First-principles data

According to HSE06 hybrid DFT, Ga7Te10 [R32] has a computed minimum direct energy gap of 1.62 eV.

When Sb2Se2S (alloy, Pnma) is measured, the band gap is 1.25 eV (nanostructure, optical absorption). According to HSE06+D3, Sb$_{2}$Se$_{2}$S [Pnma] has a computed minimum direct energy gap of 1.62 eV, a computed band gap with SOC of 1.40 eV, a mass density of 5.75 g/cm³ and a decomposition energy (negative if stable) of 2 meV/atom.